[PBEsol] CIrNPtSr2 (F222) (remark: doubtful: the cell and its end members may not have kept one structure): mixing energy relative to Sr2IrPtN2 and Sr2IrPtC2 in the Pmmm structure = -46.39 meV atom⁻¹
[B3LYP] CrGe2 (P6222): cell volume per atom = 14.1 A^3/atom
[HSE06] AgCuSe4SiZn (I-4): softest optical mode frequency at q = 0 (negative if unstable) = 51.19 cm^-1
[r2SCAN] AsLa4NSb2 (P2/m): enthalpy of formation = -1.40 eV/atom
[SG4] CoAsTe (Pmn21): density of states N(E) averaged over approximately E_F ± 0.2 eV = 0.320 states/eV per atom
[r2SCAN] AlGaN4Sc2 (Cm): enthalpy of formation = -1.41 eV/atom
[r2SCAN] MgRh5 (P-62m): ab-plane electron-phonon resistivity at 300 K = 33.37 uOhm cm, e-ph resistivity at 300 K (I ∥ c) = 26.25 uOhm cm, λ_e-ph = 0.276, electronic mean free path at T = 300 K = 4.852 nm
[rVV10] copper indium selenide (Pm), at 0.5 GPa: length of lattice vector a = 4.198 Å, b = 4.198 Å, unit-cell edge length c = 5.429 Å, crystallographic density D_x = 5.836 g/cm³, mean nearest-neighbor separation = 2.663 Å, mean distance d_avg of the 8 nearest atoms from the In site = 2.816 Å; vs experiment: CuInSe2 (chalcopyrite, I-42d) at ambient pressure: density = 5.77 g/cm³
[r2SCAN] Al3Mg (Pm-3m), in the MgGa3 lattice: mean nearest-neighbor separation = 2.933 Å, mean distance d_avg of the 12 nearest atoms from the Al site = 2.933 Å
[r2SCAN] zinc fluorotitanate (R-3): softest optical mode frequency at q = 0 (negative if unstable) = 102.3 cm^-1
[HSE06] As2HfTi2Zr (I4mm), at 10 GPa: density of states N(E) averaged over approximately E_F ± 0.2 eV = 0.336 states/eV per atom
[rVV10] germanium ditelluride (I4/mmm): softest optical mode frequency at q = 0 (negative if unstable) = -75.04 cm^-1
[HSE06] Al4PSb3 (R3m): cell volume per atom = 27.0 A^3/atom
[PBEsol] K4STe (R-3m): enthalpy of formation = -1.02 eV/atom
[r2SCAN] As3Ga2In2P (P3m1), uniaxial strain ε = +2.4% along [0001]: energy relative to the unstrained structure = 5.796 meV atom⁻¹, longitudinal stress in uniaxial tension (+) or compression (−) = 3.044 GPa
[PET-OMat-S (machine-learned potential)] CrO8Sn2Ti (Immm): cell volume per atom = 11.5 A^3/atom
[r2SCAN] LiZn2GaSe4 (I-42m): cell volume per atom = 22.9 A^3/atom
[PET-MAD-S 1.6 (machine-learned potential)] NaLiZrF6 (P312): incompressibility = 35 GPa
[r2SCAN] TaW5 (Cmmm), at 3 GPa: softest optical mode frequency at q = 0 (negative if unstable) = 152.5 cm^-1
[PET-OMAD-S (machine-learned potential)] BaS3Sr2 (Immm): incompressibility = 40 GPa
[RS-DDH] Br3LiSn (P21/m): calculated band-gap energy = 3.98 eV
[PET-OMat-S (machine-learned potential)] Al2NiPt3Y2 (P3m1): G_H = 45.46 GPa, Young's modulus (Voigt–Reuss–Hill average) = 120.3 GPa, elastic stiffness coefficient c11 = 190.7 GPa, elastic stiffness coefficient c12 = 104.1 GPa, elastic stiffness coefficient c13 = 70.64 GPa, elastic stiffness coefficient c33 = 160.4 GPa
[PBEsol] BiNaTe2Zr2 (R-3m): density of states N(E) averaged over approximately E_F ± 0.2 eV = 0.405 states/eV per atom
[r²SCAN+D3(BJ)] Al2Cl2SSe (Pm): maximum zone-centre phonon frequency ω_max of the modelled cell = 578.6 cm^-1, mixing energy relative to AlSCl and AlSeCl in the P3m1 structure = 2.697 meV atom⁻¹
[HISS] Hg2STe4Zn3 (R3m): calculated band-gap energy = 0.82 eV
[rVV10] AuPd2Sc (P4/mmm): calculated band-gap energy = 0.00 eV
[rigid-ion Morse (force field)] strontium zincate (Pnma): cell volume per atom = 13.9 A^3/atom; vs experiment: volume = 13.90 Å³/atom (diffraction)
[HSE06] WCoPt (Imm2), +2% uniaxial strain along [010], other dimensions held: density of states N(E) averaged over approximately E_F ± 0.2 eV = 0.461 states/eV per atom, Fermi velocity averaged over the Fermi surface = 6.643 10⁵ m/s, energy relative to the unstrained structure = 7.285 meV atom⁻¹, longitudinal stress in uniaxial tension (+) or compression (−) = 8.471 GPa
[LDA] Ge2TaTiV2 (P4mm): density of states N(E) averaged over approximately E_F ± 0.2 eV = 0.479 states/eV per atom
[HSE06] Ge3In4O14Si (R-3m): calculated band-gap energy = 3.14 eV
[PBEsol] Hf3Pt2 (C2/m): cell volume per atom = 20.5 A^3/atom
[SevenNet-l3i5 (machine-learned potential)] Al3As6GaIn3Sb (Cm): enthalpy of formation = -0.32 eV/atom